crystal & symmetry & case & theory & remark & result & experimental value \\
\hline
TaSiC₂ & P3m1 & - & PET-OMAD-S (machine-learned potential) & - & formation energy 0.00 eV per atom & - \\
B1 indium nitride & - & (001)-oriented surface, slab thickness = 13.9 Å & PBE & doubtful: it includes the strain energy of another functional's geometry & surface energy 0.68 J/m² & - \\
CoAl₃ & P4/mmm & (110)-oriented surface, slab thickness = 9.7 Å & LDA & doubtful & density of states within about 0.2 eV of the Fermi level 0.663 states/eV per atom & - \\
GaAlPSb & Cm & neutral Al-on-Ga antisite, under -1.5% of biaxial strain in the (10-10) plane (on the ordered crystal's own axes), 36-atom cell & PBEsol & - & mean outward shift of the defect site's first shell of neighbours 0.010 Å; largest shift of a host atom 0.035 Å & - \\
tetragonal TlInSe2 & I4/mcm & (101) surface, 5.2 Å film & PBEsol & - & calculated smallest direct gap 1.521 eV & TlInSe2 (TlSe type, I4/mcm): smallest direct gap = 1.36 eV (single crystal, forbidden direct transition, extrapolated to zero pressure, optical absorption) \\
ferroelectric LiTaO3 & R3c & (11-20) surface, 5.1 Å film & r²SCAN+D3(BJ) & - & ionization potential 6.60 eV & - \\
rock-salt ZrN & Fm-3m & - & RPBE & - & volume 12.4 Å³ per atom & volume = 11.99 Å³/atom (diffraction) \\
Zr₂NbN₃ & P3̄m1 & F_N (next to 6 Zr), 1-in-12 replacement & PBE & - & lattice constant a 3.232 Å; lattice constant c 7.850 Å; mean distance from the doped site to its 6 nearest neighbours 2.459 Å; change in volume per atom 1.559 % & - \\